DFT results

HISS predicts that the Ge<sub>Cd</sub><sup>0</sup> defect in copper cadmium germanium selenide (Pc) (32-atom cell) has a computed largest spacing between adjacent energy levels near the Fermi level of 1.255 eV and a computed occupied-unoccupied gap of 1.255 eV. As measured, undoped Cu2CdGeSe4 (I-42m) has a band gap of 1.29 eV (300 K).
B1WC predicts that Zn<sub>3</sub>CdSn<sub>4</sub>As<sub>6</sub>Sb<sub>2</sub> (P1) (remark: doubtful: it includes the strain energy of another functional's geometry) has a mixing enthalpy with respect to C2 Cd<sub>2</sub>Sn<sub>2</sub>As<sub>3</sub>Sb and C2 Zn<sub>2</sub>Sn<sub>2</sub>As<sub>3</sub>Sb of 5.958 meV per atom.
PBEsol+D3(BJ) gives In<sub>4</sub>TeSe<sub>2</sub>S (Pm) a hole effective mass (harmonic mean over directions) of 0.155 m₀.
HSE06 hybrid DFT gives a slab model of the (001) surface of ScNbGe (about 7 Å thick (on the ordered crystal's own axes), with Sb for the outermost Sc) a computed bandgap of 0.00 eV.
r2SCAN meta-GGA gives the In<sub>Si</sub> defect (site 6 of 6) in Ge<sub>4</sub>Si<sub>3</sub> (Imm2) (1 in 12) an a of 3.943 Å, a lattice parameter b of 3.943 Å, a c-axis length of 39.63 Å, a mean dopant-site bond length (CN = 4) of 2.589 Å and a change in average atomic volume of 2.115 %.
DFT (PBEsol) predicts that the Pd<sub>Ir</sub> defect (site 1 of 2) in Y<sub>2</sub>Ir<sub>4</sub>RhB<sub>4</sub> (Fmmm) (1 in 12) has a ΔE<sub>sub</sub> of 0.63 eV.
DFT (PBEsol) predicts that CaAgCu4 (I-4m2) has an electronic density of states near the Fermi level (within about 0.4 eV) of 0.427 states/eV per atom, a G<sub>Hill</sub> of 36.00 GPa, a Hill-averaged Young's modulus of 96.93 GPa, an elastic tensor component C<sub>11</sub> of 154.7 GPa, an elastic tensor component C<sub>12</sub> of 79.69 GPa and an elastic tensor component C<sub>13</sub> of 82.66 GPa.
r2SCAN meta-GGA predicts that Mo substituting for W in WTi2VC4 (P-1) (1 in 4) has a ΔE<sub>sub</sub> of 0.01 eV.
HSE06 hybrid DFT gives a (001) slab of PtSn<sub>2</sub> (P2<sub>1</sub>/c) (12.0 Å film) an electronic density of states near the Fermi level (within about 0.2 eV) of 0.318 states/eV per atom.
r2SCAN meta-GGA predicts that Ga substituting for Si in Y3FeAl3Si2 (P-62m) (1 in 6) has an a of 6.860 Å, a c-axis length of 4.198 Å, a mean dopant-site bond length (CN = 9) of 2.882 Å and a change in average atomic volume of 0.365 %.
r²SCAN+rVV10+SOC gives Pb3SnSSe3 (Cm) (remark: doubtful: it includes the strain energy of another functional's geometry) a heat of formation of -0.54 eV atom⁻¹.
DFT (PBEsol) gives a (11-20) slab of SrCaAu<sub>2</sub>Zn<sub>2</sub> (P-3m1) (11.3 Å film) a work function of 3.44 eV.
r2SCAN meta-GGA gives a (100) slab of Ti<sub>3</sub>Sn (I4/mmm) (4.0 Å film) a mean nearest-neighbour distance of 2.768 Å, a distance between the top and bottom atomic planes of the slab of 2.230 Å and a shortest interatomic distance of 2.711 Å.
DFT (PBEsol) predicts that the Ba<sub>Cs</sub> defect (site 1 of 2) in Cs<sub>3</sub>RhF<sub>6</sub> (R-3) (1 in 9) has a ΔE<sub>sub</sub> of -1.23 eV.
r²SCAN+SOC predicts that a neutral Al-on-Ir antisite in IrRh4Al5 (P4/mmm) (40-atom cell, from the pure elements) (remark: doubtful: it includes the strain energy of another functional's geometry) has an E<sub>f</sub> of 2.45 eV.
HSE06 hybrid DFT gives a (100) slab of In<sub>4</sub>GaP<sub>4</sub>Sb (Imm2) (6.3 Å film) an EA of 4.46 eV.
r²SCAN+rVV10 predicts that the Ge<sub>Sb</sub> defect in double perovskite Ba<sub>2</sub>ScSbO<sub>6</sub> (1 in 4) has a largest atomic spin magnetic moment of 0.098 Bohr magnetons.
HSE06 hybrid DFT gives a (0001) slab of Fe<sub>6</sub>Co (R-3m) (17.0 Å film) a net magnetization of 2.68 μ_B/atom.
HSE06 hybrid DFT gives BaSrYTaO6 (I-4) a computed bandgap of 5.29 eV.
rVV10 gives a neutral P vacancy (site 4 of 4) in P (Amm2) (24-atom cell) a M<sub>tot</sub> per cell of 1 Bohr magnetons and a largest atomic spin magnetic moment of 0.263 Bohr magnetons.
BEEF-vdW predicts that tetragonal Ba₂NdCu₂NbO₈ (P4/mmm, tetragonal) has an electronic density of states near the Fermi level (within about 0.4 eV) of 0.418 states/eV per atom, a spin polarization ratio near the Fermi energy of 67.56 % and a largest atomic spin magnetic moment of 2.761 Bohr magnetons. Experiment gives Ba2NdCu2NbO8 (phase not stated) an ordered moment of 0.74 μB (powder, for Nd, along c, saturation moment, neutron diffraction).
r²SCAN+SOC predicts that Ge<sub>10</sub>Si<sub>5</sub>C (Pm) has an electronic density of states near the Fermi level (within about 0.4 eV) of 0.072 states/eV per atom.
HSE12s predicts that Sc4ZrNi5 (P4/mmm) has a computed bandgap of 0.00 eV.
DFT (PBEsol) predicts that orthorhombic BaCu<sub>2</sub>S<sub>2</sub> has a computed min. direct gap of 0.977 eV. When BaCu2S2 (Pnma) is measured, the band gap is 2.3 eV (α).
PET-OMAD-S (machine-learned potential) predicts that the Sn<sub>In</sub> defect (site 1 of 2) in Na<sub>3</sub>InP<sub>2</sub> (P2<sub>1</sub>/c) (1 in 8) has a ΔE<sub>sub</sub> of 0.34 eV.
MACE-MPA-0 (machine-learned potential) gives the Pb<sub>Al</sub> defect (site 1 of 4) in Ga<sub>4</sub>Al<sub>4</sub>N<sub>7</sub>P (Pm) (1 in 8) a ΔE<sub>sub</sub> of 4.68 eV.
HSE06 hybrid DFT gives a (110) slab of MgCdSSe (P4/mmm) (8.2 Å film) an ionisation energy of 5.25 eV.
DFT (PBEsol) predicts that a two-dimensional structure of GeSbTe<sub>3</sub> has a work function of 4.87 eV.
r2SCAN meta-GGA predicts that the (100) surface of VFePt2 (Pmmn) (8.6 Å film) (remark: doubtful) has an electronic density of states near the Fermi level (within about 0.2 eV) of 0.616 states/eV per atom, a spin polarization ratio near the Fermi energy of -40.52 % and a largest atomic spin magnetic moment of 3.289 Bohr magnetons.
optPBE-vdW gives RhNi<sub>2</sub>Te<sub>6</sub> (P-31m) a computed bandgap of 0.00 eV.
DFT (PBEsol) gives the As<sub>P</sub> defect in In<sub>3</sub>N<sub>2</sub>P (Cc) (1 in 6) a ΔE<sub>sub</sub> of 0.24 eV.
r2SCAN meta-GGA predicts that the Au<sub>Ag</sub><sup>0</sup> defect (11-fold site) in Au<sub>4</sub>Ag<sub>7</sub> (P-6m2) (33-atom cell) has an avg. 1NN radial relaxation around the defect (+ outward, − inward) of -0.002 Å and a largest displacement magnitude among host-lattice atoms of 0.033 Å.